Simulation summary

formula & space group & system & functional & remark & ionization potential (IP) [eV] & experiment \\
\hline
BiScSeTe2 & - & neutral Te vacancy (next to 1 Bi and 2 Sc) in a sheet, 20-atom cell & HSE & doubtful & 5.09 & - \\
MgZn₃O₄ & P3m1 & (112̄0) face, d_slab = 4.9 Å & GGA-PBE & - & 5.84 & - \\
MgSiN₂ & R3m & (112̄0) face, d_slab = 4.6 Å & HSE06@PBE & - & 5.97 & - \\
zinc-blende CdSe & F4̄3m & (110) face, d_slab = 4.3 Å & HSE06@PBE & - & 6.30 & CdSe (phase not stated): ionisation energy = 6.62 eV (single crystal, (110) face, 1x1 surface) \\
Pb5SSe4 & Immm & (010) surface, 6.2 Å film & GGA-PBE & - & 4.44 & - \\
CdZnO2 & R3m & (11-20) surface, 3.4 Å film & GGA-PBEsol & - & 5.57 & - \\
ZB GaAs & - & (110) face, d_slab = 18.1 Å & RPBE & - & 4.80 & ionisation energy = 5.5 eV (zinc blende, single crystal, (110) face, cleaved in UHV) \\
InGaAlSb₃ & Imm2 & (010) face, d_slab = 8.9 Å & GGA-PBEsol & - & 4.64 & - \\
InGaSSe & - & Zn_Ga in a sheet, substitution level 1/9 & HSE & doubtful & 6.46 & - \\
cuprite (Cu₂O) & - & (111) face, d_slab = 9.8 Å & GGA-PBEsol & - & 4.87 & ionisation energy = 5.54 eV (cuprite, simple cubic, (111) face, 300 K, photoemission with 6 eV laser light) \\
Bi₂O₂Se & I4/mmm & (101) face, d_slab = 7.4 Å & PBE+D3(BJ) & - & 4.75 & Bi2O2Se (I4/mmm): ionisation energy = 5.1 eV (n-type, valence band level) \\
keatite (SiO₂) & P4₃2₁2 & (001) face, d_slab = 9.1 Å & PBE0@PBE & - & 9.66 & SiO2 (amorphous): ionisation energy = 9.4 eV \\
GeO & P4/nmm & 2D sheet, 3 monolayers & LDA & - & 5.14 & - \\
SnBiSbTe₄ & R3m & 2D sheet, 1L & LDA & doubtful & 5.23 & - \\
berndtite (SnS₂) & P3̄m1 & 2D sheet, 3 monolayers & B3LYP & - & 7.41 & SnS2 (P-3m1): ionisation energy = 6.44 eV (single crystal, 300 K, slight surface contamination, possible band bending, XPS) \\
Mg₄SiGe & R3̄m & (112̄0) face, d_slab = 9.0 Å & GGA-PBEsol & - & 3.87 & - \\